First-principles data

Q: What does revPBE give for NiCoSi (space group F-43m) (remark: doubtful)?
A: The density of states within about 0.2 eV of the Fermi level is 0.956 states/eV per atom.

Q: What does DFT-PBE give for RuCoSnAl (space group P4mm) (-1% biaxial strain in the (001) plane)?
A: The lattice constant a is 3.069 Å, the lattice constant c is 6.051 Å, the density is 8.907 g/cm³, the mean distance to the nearest neighbour is 2.613 Å, the shortest distance from Ru to its first shell of neighbours is 2.605 Å and the longest distance from Ru to its first shell of neighbours is 3.180 Å.

Q: What does DFT-PBE give for NaC (space group I4₁/acd) ((001) plane strained biaxially by +0.75%)?
A: The energy relative to the unstrained cell is 0.367 meV/atom and the mean in-plane stress, positive in tension is 0.476 GPa.

Task: estimate the DFT-PBE result for CuMnO2 (space group P-1).
Answer: theoretical band gap 0.8 eV

Task: estimate the HSE06@PBE result for α-PbO2-type GeO₂ (space group Pbcn).
Answer: theoretical band gap 3.1 eV
When GeO2 (rutile, P42/mnm) is measured, the band gap is 4.68 eV.

Q: What does DFT-PBEsol give for TiS (space group P63/mmc) (-1.5% uniaxial strain along [11-20])?
A: The volume is 14 Å³ per atom.
Experimentally, unstrained TiS (P63/mmc) has a volume of 15.18 Å³/atom (diffraction).

Task: estimate the DFT-PBEsol result for MoSiC₂ (space group P6₃mc) (+2% uniaxial strain parallel to [0001]).
Answer: lattice constant a 3.073 Å, lattice constant c 11.35 Å, density 5.297 g/cm³, mean distance to the nearest neighbour 1.937 Å, shortest distance from C to its first shell of neighbours 1.872 Å and longest distance from C to its first shell of neighbours 2.118 Å

Task: estimate the DFT-PBE result for IrPt₃GeSi₃ (space group Pm).
Answer: density of states within about 0.2 eV of the Fermi level 0.259 states/eV per atom

Task: estimate the rSCAN result for Ba₃CaTa₂O₉ (space group P6₃/mmc).
Answer: hole mass (harmonic mean over directions) 2.817 m_e

Task: estimate the MACE-MPA-0 (machine-learned potential) result for HfZrN₂ (space group Pmmn).
Answer: volume 12 Å³ per atom

Task: estimate the PW91 result for Li₃AuBr₄ (space group I4/mmm).
Answer: density of states within about 0.2 eV of the Fermi level 0.087 states/eV per atom

Task: estimate the DFT-PBE result for TiTaMoAl (space group F4̄3m).
Answer: density 8.866 g/cm³, mean distance to the nearest neighbour 2.776 Å, lattice constant a 6.411 Å and mean distance from the Ta site to its 8 nearest neighbours 2.776 Å

Q: What does SevenNet-0 (machine-learned potential) give for CrW₃C₂N₂ (space group Fmm2)?
A: The bulk modulus is 314 GPa.

Q: What does DFT (r2SCAN) give for LaB6 (space group Pm-3m) (at 4 GPa)?
A: The density of states within about 0.2 eV of the Fermi level is 0.120 states/eV per atom.

Task: estimate the PET-OMAD-S+D3(BJ) (machine-learned potential) result for AlBN2 (space group P-4m2) (+1% biaxial strain in the (100) plane).
Answer: volume 8 Å³ per atom

Q: What does DFT-PBEsol give for KCaCO₃F (space group P6̄m2)?
A: The static dielectric constant is 8.